First-principles data

HfAuGa (space group P$\bar{6}$m2, No. 187)
functional: DFT (r2SCAN)
density: 13.60 g/cm3
cohesion energy: 4.78 eV per atom
Fermi-level density of states: 0.29 per eV per atom

RbVO$_2$(OH)$_2$ (space group Fdd2, No. 43)
functional: DD-r2SCANH with spin-orbit coupling
DD-r2SCANH minimum direct gap minus fundamental gap: 0.00 eV

TlBaOBr (space group P2$_1$/m, No. 11)
functional: r2SCAN+rVV10
formation enthalpy: -1.95 eV per atom

BaCuSi (space group P213), (110) surface
functional: DFT (r2SCAN)
surface energy σ: 0.72 J m⁻²

Li$_2$Mg$_3$S$_4$ (space group R$\bar{3}$m, No. 166)
functional: DFT (r2SCAN)
volume per atom: 16.7 Å³ per atom

Rb$_2$PdF$_4$ (space group C2/m, No. 12)
functional: r2SCAN+rVV10
volume per atom: 18.9 Å³ per atom

Ag$_2$PbO$_2$ (space group C2/c, No. 15)
functional: r2SCAN+rVV10
density: 8.85 g/cm3
energy above the lowest-energy combination of other phases: 1 meV/atom
cohesion energy: 3.67 eV per atom

MnNi$_2$Cu$_2$ (space group I4/mmm, No. 139)
functional: DFT-PBEsol
maximum on-site magnetic moment: 2.51 μB
J$_s$: 0.00 T
absolute DOS spin polarization at E$_F$: 0.0 %
energetic preference for ferromagnetism over the lowest-lying alternative ordering: -221 meV per magnetic atom

LiCdAlF$_6$ (space group P$\bar{3}$1c, No. 163)
functional: DFT (r2SCAN)
volume per atom: 11.3 Å³ per atom

Mg$_3$Ti$_2$O$_5$ (space group R$\bar{3}$m, No. 166)
functional: DFT (r2SCAN)
G-modulus: 163 GPa
elastic modulus (E): 384 GPa

TiNiGe (space group Pnma, No. 62), compare: structure
functional: RPBE
volume V from the Hammer–Hansen–Nørskov functional (RPBE): 14.37 Å³ per atom
formation energy computed using the RPBE functional: -0.647 eV per atom

Pt/Ni/Rh(111) at 150 °C
functional: our DFT code (PBE)
lowest exchange energy E$_{ex}$ with the second layer: 0.51 eV
M–CO stretching frequency of atop CO: 459 cm⁻¹
desorption temperature: 291 K
adsorbed CO coverage: 0.17 ML

20 µm thick 3C-SiC layer doped at 4 × 10¹⁵ cm⁻³
functional: Quantum ESPRESSO (PBE)
remark: an upper limit
log10 of the tunneling current at the breakdown voltage: -20 A/cm²

Cs3CaH5 (space group P4/mmm)
functional: DFT (r2SCAN)
density: 3.21 g/cm3
energy above the lowest-energy combination of other phases: 0 meV/atom
cohesion energy: 2.16 eV per atom

Rb$_2$B$_4$N$_4$S (space group P6$_3$/mmc, No. 194)
functional: hybrid DFT (HSE06)
calculated min. direct gap: 2.32 eV

NaBiNi$_2$O$_6$ (space group P312, No. 149)
functional: DFT (r2SCAN)
density: 5.56 g/cm3
energy above the lowest-energy combination of other phases: 105 meV/atom
cohesion energy: 4.08 eV per atom

PtZn (space group Pm$\bar{3}$m, No. 221), (110) surface plane
functional: DFT (r2SCAN)
surface energy σ: 1.28 J m⁻²

Si: silicon with 1 Al and 1 F added, in charge state +1, structure 0a6ecc
functional: our DFT code (PBEsol)
E − E$_{start}$: -0.31 eV

CH$_2$-bridged silicon dimer with H$_2$N (left) and H (right) terminations at +1.5% strain
functional: Quantum ESPRESSO (PBE, equivalent core)
Si 2p binding energy shift of the left atom: 0.92 eV
shift in 2p binding energy of the Si atom on the right: 0.57 eV

half-Heusler TbNiSb (space group F-43m), (100) surface
functional: PET-MAD
machine learning force field (MLFF) energy of nondissociative CH$_4$ adsorption at MLFF-relaxed geometries: -0.32 eV
co-adsorption energy of neighbouring CH$_4$ fragments from a machine-learning interatomic potential at its own optimised geometries: -0.53 eV

B1 LaSe, (100) surface plane
functional: r2SCAN+rVV10
surface energy σ: 0.70 J m⁻²

Cu$_5$In$_2$Al$_3$O$_{10}$ (space group P$\bar{1}$, No. 2)
functional: DFT (r2SCAN)
energy above the lowest-energy combination of other phases: 60 meV/atom

YO (space group Fm$\bar{3}$m, No. 225)
functional: DFT-PBE
formation enthalpy: -2.78 eV per atom

ThTeSe$_4$ (space group Cmc2$_1$, No. 36)
functional: optB86b-vdW
volume per atom: 31.8 Å³ per atom

Bi$_3$Rh$_3$W$_5$O$_{24}$ (space group P1, No. 1)
functional: DFT (r2SCAN)
magnetic moment per atom: 0.00 μ_B/atom

zircon-type TaBO$_4$
functional: DFT (r2SCAN)
volume per atom: 8.8 Å³ per atom
experiment: volume 8.82 Å³/atom (diffraction)

NiGe$_2$ (space group Cmce, No. 64), (110) surface plane
functional: learned potential, on a structure that it relaxed and DFT didn't
ΔE$_{ads}$ of H* (MLFF energy, MLFF-optimised geometry): -0.04 eV
adsorption energy E$_{ads}$ of CO (structure optimized and energy computed with a machine-learning interatomic potential): -1.08 eV
MLP-predicted E$_{ad}$ of H minus that of CO on the MLP-relaxed structure: 1.04 eV

Pb$_2$(BO$_3$)Br (space group P321, No. 150)
functional: r2SCAN+rVV10
density: 6.46 g/cm3
energy above the lowest-energy combination of other phases: -4 meV/atom
cohesion energy: 5.01 eV per atom

ZrCu$_2$Zn (space group Fm$\bar{3}$m, No. 225), (211) surface plane
functional: DFT (r2SCAN)
work function: 4.05 eV

cation-first Ga$_2$AsSb/GaInAs$_2$ at +2.5% strain with Ge–Ge pairs
functional: VASP (PBE)
remark: positive if it keeps its carrier in the second material
VBM offset: 0.0471 eV
CBM offset: -0.0959 eV

NbSe$_2$Cl$_2$ (space group C2/m, No. 12)
functional: DFT (r2SCAN)
magnetic moment per atom: 0.00 μ_B/atom

Na$_2$SnCl$_6$ (space group P$\bar{3}$1m, No. 162), (0001) surface plane
functional: r2SCAN+rVV10
surface energy σ: 0.12 J m⁻²